Calculated properties

ScInAl4N6 in Cm / DFT (PBEsol) / a 5.631 Å / cell length b 9.793 Å / c 5.112 Å / density 4.144 g/cm3 / mean distance to the closest neighbouring atom 1.933 Å / β angle of the conventional unit cell 90.14 degrees
RbCoMnF6 in C2/m, monoclinic / PBE+U / a 12.82 Å / cell length b 7.300 Å / c 7.779 Å / β angle of the conventional unit cell 127.2 degrees
CoNiAl in Cm, monoclinic, +1% biaxial strain parallel to (001) / DFT (PBE) / a 12.48 Å / cell length b 2.812 Å / c 4.037 Å / density 6.802 g/cm3 / mean distance to the closest neighbouring atom 2.436 Å / minimum distance from Co to its nearest neighbors 2.417 Å
GeSi2N4 in Pm, +2.4% biaxial strain in the (001) plane / DFT (PBEsol) / a 7.943 Å / cell length b 3.038 Å / c 7.699 Å / density 3.847 g/cm3 / mean distance to the closest neighbouring atom 1.767 Å / minimum distance from N to its nearest neighbors 1.724 Å
Ge3Si3N8 in Pm, monoclinic, +2% biaxial strain parallel to (100) / DFT (PBE) / a 7.841 Å / cell length b 3.085 Å / c 8.081 Å / density 4.087 g/cm3 / mean distance to the closest neighbouring atom 1.790 Å / minimum distance from Ge to its nearest neighbors 1.846 Å
HfZr2Ni3Al3 in Amm2, +2.25% biaxial strain in the (001) plane / DFT (PBEsol) / a 3.518 Å / cell length b 12.07 Å / c 6.711 Å / density 7.200 g/cm3 / mean distance to the closest neighbouring atom 2.553 Å / minimum distance from Al to its nearest neighbors 2.433 Å
alpha-gallium(III) oxide, -2.4% [11-20] uniaxial strain / DFT (PBEsol) / a 5.014 Å / c 13.53 Å / density 6.452 g/cm3 / mean distance to the closest neighbouring atom 1.915 Å / minimum distance from O to its nearest neighbors 1.909 Å / longest O–X distance (X = first-shell neighbor) 2.106 Å [measured: unstrained Ga2O3 (R-3c): a = 4.982, c = 13.433 Å (powder); unstrained Ga2O3 (α, R-3c): density = 6480 kg/m³]
PtCo2NiB4 in Pm, -0.5% biaxial strain in the (100) plane / r2SCAN meta-GGA / a 3.976 Å / cell length b 3.034 Å / c 5.621 Å / density 10.17 g/cm3 / mean distance to the closest neighbouring atom 1.962 Å / minimum distance from Ni to its nearest neighbors 2.085 Å